Computed values

Ca<sub>2</sub>TeSe [P4/mmm, no. 123] by AM05 -> mean atomic volume 26.7 A^3/atom
AgNi<sub>2</sub>SbTe<sub>4</sub> [I-42m, no. 121] by r²SCAN -> mean atomic volume 28.1 A^3/atom
Th<sub>2</sub>NAsO [Cm, no. 8] by MACE-MPA-0+D3(BJ) (machine-learned potential) -> mean atomic volume 19.4 A^3/atom
TiWO<sub>4</sub> [C2/m, no. 12] by CHGNet 0.3.0 (machine-learned potential) -> mean atomic volume 13.5 A^3/atom
RhSn<sub>2</sub> [Cmce, no. 64] by GGA-PBEsol -> mean atomic volume 20.2 A^3/atom [experiment: RhSn2 (I4/mcm): volume = 19.37 Å³/atom (diffraction)]
CsCrTe<sub>2</sub> [R3m, no. 160] by SCAN -> mean atomic volume 32.5 A^3/atom
Hg3SSe2 [P3m1], -2% uniaxial strain along [0001] by MACE-MPA-0 (machine-learned potential) -> mean atomic volume 29.5 A^3/atom
Cu<sub>2</sub>Ag [C2/m, no. 12] by EAM (force field) -> mean atomic volume 13.7 A^3/atom
TlSrF3 [Pm-3m] by GGA-PBEsol (remark: doubtful: two programs disagree under PBEsol) -> mean atomic volume 20.7 A^3/atom
SrZrP2O8 [P-3m1] by r²SCAN -> mean atomic volume 14.0 A^3/atom
Zn<sub>3</sub>Sn<sub>3</sub>Se<sub>5</sub>Te [C2/m, no. 12] by GGA-PBEsol -> mean atomic volume 23.2 A^3/atom
MnIr<sub>2</sub>Al<sub>3</sub> [P4/mmm, no. 123], under biaxial strain of -2.4% in the (110) plane by MACE-MPA-0 (machine-learned potential) -> mean atomic volume 12.8 A^3/atom
FrCs3H4O4 [P1], P1 order with 45% unlike pairs by GGA-PBEsol -> mean atomic volume 17.8 A^3/atom
CdCr<sub>2</sub>GeO<sub>6</sub> [R3, no. 146] by HSE -> mean atomic volume 10.3 A^3/atom
LaSm<sub>3</sub>N<sub>4</sub> [Pm-3m, no. 221] by PET-OMat-S (machine-learned potential) -> mean atomic volume 16.9 A^3/atom
NbCr<sub>4</sub>Mo<sub>5</sub> [P4/mmm, no. 123] by r²SCAN -> mean atomic volume 14.2 A^3/atom
BaCaN<sub>4</sub> [C2, no. 5] by r²SCAN -> mean atomic volume 15.5 A^3/atom
SnW<sub>2</sub>Se<sub>4</sub>Te<sub>2</sub> [P3m1, no. 156] by rVV10 -> mean atomic volume 24.9 A^3/atom
SiGe<sub>7</sub> [P-4m2, no. 115], at 6 GPa by GGA-PBEsol -> mean atomic volume 21.0 A^3/atom
Nb3Cr3C2N4 [P3m1] by MACE-MPA-0 (machine-learned potential) -> mean atomic volume 9.8 A^3/atom
La<sub>3</sub>NOS<sub>2</sub> [C2/m, no. 12] by GGA-PBEsol -> mean atomic volume 22.2 A^3/atom
Cu2CdGeTe4 [I-4], -1.5% biaxial strain in the (001) plane by r²SCAN -> mean atomic volume 28.4 A^3/atom
Ga<sub>5</sub>AlN<sub>4</sub>As<sub>2</sub> [Cm, no. 8] by PET-OMat-S (machine-learned potential) -> mean atomic volume 14.7 A^3/atom
NaAlSiS<sub>4</sub> [I-4, no. 82] by HSE -> mean atomic volume 23.7 A^3/atom